Ga<sub>5</sub>Al<sub>3</sub>P<sub>2</sub>As<sub>6</sub> (Pm) was studied in hybrid DFT (HSE06), where its theoretical largest gap near E<sub>F</sub> equals 1.924 eV and its theoretical energy of the lowest unoccupied state relative to the highest occupied state equals 1.924 eV.

Within DFT-PBEsol, neutral O at an interstitial site (O<sub>i</sub>) in V<sub>3</sub>Pd<sub>2</sub> (I4/mmm) (25-atom host supercell, chemical potentials taken from the elemental phases) is found to have an E<sub>f</sub> of -0.36 eV.

Within DFT-PBEsol, Ba<sub>3</sub>Mg<sub>6</sub>Cu<sub>2</sub>AgIn<sub>3</sub> (Fmm2) is found to have a mean nearest-neighbour (NN) distance of copper for a coordination number of 5 of 2.665 Å.

O-site As (As<sub>O</sub>) in MgSeO<sub>4</sub> (I-4) (on 1 of 16 sublattice sites) was studied in hybrid DFT (HSE06), where its theoretical largest gap near E<sub>F</sub> equals 2.121 eV, its theoretical energy of the lowest unoccupied state relative to the highest occupied state equals 2.121 eV, its net magnetic moment of the simulation cell (spin only) equals 1 Bohr magnetons and its maximum local spin moment equals 0.464 Bohr magnetons.

A two-dimensional structure of PtSe<sub>2</sub> (R-3m) (3 ML) was studied in HSE06+D3, where its avg. NN distance r<sub>NN</sub> equals 2.493 Å, its geometric thickness (center to center of the outermost atoms) equals 14.21 Å and its average interlayer spacing equals 5.799 Å.

Neutral Sb on the Ni site (Sb<sub>Ni</sub>) in CaNiSb<sub>2</sub> (P4/nmm) (32-atom host supercell, chemical potentials taken from the elemental phases) was studied in r2SCAN+rVV10, where its E<sub>f</sub> equals 1.85 eV.

A neutral F vacancy (site 2 of 2) in Rb2PdAgF6 (I4/mmm) (30-atom cell) was studied in DFT-PBEsol, where its average outward displacement of the defect's nearest neighbors equals -0.185 Å and its greatest distance moved by any host atom equals 0.253 Å.

When undoped Sr2V2O7 (P-1) is measured, the band gap is 2.97 eV (powder, UV-visible absorption edge). Within hybrid DFT (HSE06), Ta substituting for V in Sr2V2O7 (C2/m) (1 in 6) is found to have a theoretical largest gap near E<sub>F</sub> of 5.084 eV and a theoretical energy of the lowest unoccupied state relative to the highest occupied state of 5.084 eV.

The (101) face of Sr<sub>4</sub>Ca<sub>3</sub> (I4/mmm) (film thickness 9.1 Å) was studied in optB88-vdW, where its density of states N(E) averaged over approximately E<sub>F</sub> ± 0.2 eV equals 1.331 states/eV per atom.

Within WC, a film, in (110) orientation, of TiRu<sub>2</sub>Si (thickness ~15 Å, Ge replacing the outermost Si atoms) is found to have an E<sub>vac</sub> − E<sub>F</sub> of 4.15 eV.

NdScGe (I4/mmm) was studied in DFT-PBEsol, where its net magnetization equals 1.33 μB per atom.

The (010) surface of LuO2 (C2/m) (5.3 Å film) was studied in r2SCAN+SOC, where its electron affinity χ equals 1.49 eV.